Computed values

TiGeO4 [Pnc2] was studied in DFT (PBEsol), where its static dielectric constant equals 25.6.
Within PBE+D3, a (001) slab of CdO (~12 Å thick, outermost Cd replaced by Mg) is found to have an ionization energy of 4.91 eV.
the TiZrCS (11-20) surface [R3m] (film thickness 5.0 Å) was studied in RPBE, where its density of states within about 0.2 eV of the Fermi level equals 0.545 states/eV per atom.
Within rev-vdW-DF2, a free-standing 2D crystal of rhombohedral GeSe (2 ML) is found to have a mean electron effective mass of 0.32 m_e.
the YLa (11-20) surface [P-6m2] (film thickness 8.9 Å) was studied in vdW-DF-C09, where its work function equals 2.24 eV.
Within DFT (PBE), a substitutional potassium impurity at the strontium site (K(Sr)) in Al2SrSi2 [P-3m1] (sublattice concentration 1/6) is found to have a density of states within about 0.4 eV of the Fermi level of 0.169 states/eV per atom.
Within DFT-LDA, the (001) surface of rock-salt PbTe [Fm-3m] (9.8 Å film) is found to have an electron affinity of 4.11 eV. In experiments on PbTe (Fm-3m), the electron affinity is 4.7 eV.
Within vdW-DF-C09, a neutral lead-on-germanium antisite (Pb(Ge)) in PbGe [F-43m] (32-atom supercell) is found to have a density of states within about 0.4 eV of the Fermi level of 0.183 states/eV per atom.
Within DFT (PBEsol), LaNbO4 [I41/a] is found to have a calculated band gap of 4.15 eV. Measurements on LaNbO4 (monoclinic fergusonite, C2/c) find a band gap of 4.35 eV (powder, UV-vis diffuse reflectance).
Within AM05, the ordered CdS0.75Se0.25 (11-20) surface [P3m1] (film thickness 8.5 Å) (remark: doubtful: it includes the strain energy of another functional's geometry) is found to have a surface energy of 0.31 J/m2.
Within PET-OMAD-S (machine-learned potential), GaAl3P2As2 [Pm] is found to have a formation energy of -0.46 eV/atom.
the Cd3SSe2 (110) surface [Cmc2_1] (film thickness 12.7 Å) was studied in LAK, where its ionization energy equals 6.24 eV.
Within r2SCAN meta-GGA, a neutral titanium-site vacancy (V(Ti)) in normal spinel TiMg2O4 (28-atom supercell) is found to have a net spin moment of the cell of 0.000 μB and a largest spin moment on one atom of 0.000 μB.
Within DFT (PBE), a neutral magnesium-site vacancy (V(Mg)) in MgO (32-atom supercell) is found to have a calculated widest gap near the Fermi level of 4.589 eV and a calculated gap between filled and empty levels of 0.000 eV. Experimentally, undoped MgO (rock salt, Fm-3m) has a band gap of 7.83 eV.
The (001) surface of diamond cubic Si [Fd-3m] (9.5 Å film, hydrogen-capped) was studied in DFT-LDA, where its electron affinity equals 4.02 eV.
The (100) surface plane of N-melilite (Y2Si3N4O3) (film thickness 3.8 Å) was studied in PBE0@PBE, where its electron affinity equals 1.70 eV.
ScTaRu2Si2 [Pmn21] was studied in r2SCAN meta-GGA, where its volume equals 15.2 Å³/atom.
Within DFT (PBE), ordered Hf0.5Ti0.5N [Pmmn] is found to have a volume of 10.8 Å³/atom.
A free-standing 2D crystal of ZrSSe [P3m1] (2 ML) was studied in DFT-LDA (remark: doubtful), where its electron affinity equals 5.43 eV.
Within PBE+D3(BJ), 4H-SnSe2 [P6_3mc] is found to have a calculated band gap of 0.18 eV. In the lab, SnSe2 (P-3m1) shows a band gap of 1.23 eV (piezoreflectance and absorption).
The (11-20) surface of wurtzite SiGe [P63mc] (3.9 Å film, hydrogen-capped) was studied in HSE06@PBE, where its ionization energy equals 5.95 eV.
Fe2AsCl [P4mm] was studied in rev-vdW-DF2, where its formation energy equals -0.11 eV/atom.
Mg2ClBr3 [P2/m] was studied in PBE+D3(BJ), where its mean electron effective mass equals 0.31 m_e.
InAl3Sc6N10 [Pm] was studied in DFT (PBEsol), where its hole mass (harmonic mean over directions) equals 0.676 m_e and its energy of mixing from Sc3In2N5 and Sc3Al2N5 in the R-3m structure equals 27.04 meV/atom.